Computed values

Calculations on Cd₃STe₂ (Imm2) ((001)-plane biaxial strain: -3%) with HSE06 yield a d_max from Te to its first coordination shell of 2.822 angstrom and a lattice strain Δd/d_0 of the (001) planes of 3.965 %.

Calculations on Ba₂CdB₂O₆ (C2/m) (+3% [010] uniaxial strain) with PET-OMat-S (machine-learned potential) yield an E(ε) − E(0) of 6.574 meV atom⁻¹ and a uniaxial stress (tension positive) of 3.672 GPa.

With r²SCAN+rVV10, we obtain for K₂ScRuO₆ (Fm3̄m) a DOS within ~0.2 eV of E_F of 0.379 states/eV per atom.

Calculations on Sc₄Al₃N₇ (R3m) with PBEsol yield a V/N of 10 Å³/atom.

Calculations on silicon monophosphide (P3̄m1) with HSE06+D3(BJ) yield a theoretical band gap of 1.0 eV. Measurements on SiP (Cmc21) find a band gap of 1.71 eV.

Calculations on TaVRh₂ (P4/mmm) with HSE06 yield a theoretical band gap of 0.0 eV.

Calculations on SrMgBiH (P4/nmm) with r2SCAN yield a harmonic mean of the directional hole effective masses of 0.279 m₀.

Calculations on ZnCdTe₂ (Pmc2₁) with PBEsol yield a formation energy per atom of -0.4 eV atom⁻¹.

With PBEsol, we obtain for Rb₂I₂BrCl₃ (R3m) a mean clamped-ion dielectric constant of 3.594, an orientationally averaged refractive index in the long-wavelength limit of 1.896 and a birefringence Δn (n_e − n_o) of 0.531.

Calculations on GaAl5N5P (R3) with PET-OMAD-S (machine-learned potential) yield a stiffness matrix element C44 of 78.05 GPa, a polycrystalline Poisson's ratio ν (Hill average) of 0.266, a Vickers hardness H_V from an empirical formula of 13.49 GPa, a polycrystalline P-wave velocity of 8.910 km/s, a polycrystalline transverse sound velocity of 5.029 km/s and a Debye temperature (elastic) of 728.0 K.

With PBEsol, we obtain for ScSn₂TaO₆ (Amm2) a B_0 of 113 GPa.

Calculations on In₃Ga₂Al₂P₇ (I4̄m2) with HSE06 yield a ρ_calc of 3.963 g/cc, an avg. NN distance r_NN of 2.427 angstrom, a lattice constant a of 3.990 angstrom, a lattice parameter c of 39.72 angstrom and a ⟨d⟩ from the P site to its 4 NNs of 2.450 angstrom.

With PBEsol, we obtain for TiHf₂NbC₄ (Pmm2) (lattice parameters set to TiTa₂NbC₄ values) a theoretical band gap of 0.0 eV.

Calculations on RbIrS₂ (R3m) (lattice parameters set to CsIrS₂ values) with optB88-vdW yield a theoretical band gap of 1.1 eV.

With OFR2, we obtain for In2GaNSb2 (P3m1) (+1.5% biaxial strain in the (11-20) plane) a DOS within ~0.2 eV of E_F of 0.210 states/eV per atom.

Calculations on SrMgRh₂Ge₂ (P3̄m1) with PBEsol yield a V/N of 19 Å³/atom.

Calculations on HgIn₄As₄Se (R3m) with HSE06 yield a theoretical band gap of 0.3 eV.

Calculations on Cd3BeS3Te (P3m1) with PET-OMAD-S (machine-learned potential) yield a V/N of 24 Å³/atom.

Calculations on SrPdP (P6₃/mmc) with vdW-DF3-opt2 yield a DOS within ~0.2 eV of E_F of 0.653 states/eV per atom.

With PET-OMat-S (machine-learned potential), we obtain for In3GaAlN5 (R3m) (-3% biaxial strain in the (10-10) plane) (remark: without LO-TO splitting) a top zone-centre optical mode of 779 1/cm.

Calculations on Ag₂ScF₅ (Immm) (at 6 GPa) with PBEsol yield a theoretical band gap of 1.3 eV.

With HSE06, we obtain for CsNa₂Bi (Pmmn) (-0.5% [010] uniaxial strain) a V/N of 41 Å³/atom.

Calculations on ZrHfGa₆ (P4/mmm) with HSE06 (remark: doubtful) yield a DOS within ~0.2 eV of E_F of 0.382 states/eV per atom.

With PBEsol+DMFT, we obtain for VAl (Cmmm) a long-time d-shell moment in the paramagnet (maximum over sites) of 0.278 μ_B, a maximum equal-time d-shell moment of 1.881 μ_B and a quasiparticle mass renormalisation of 1.325.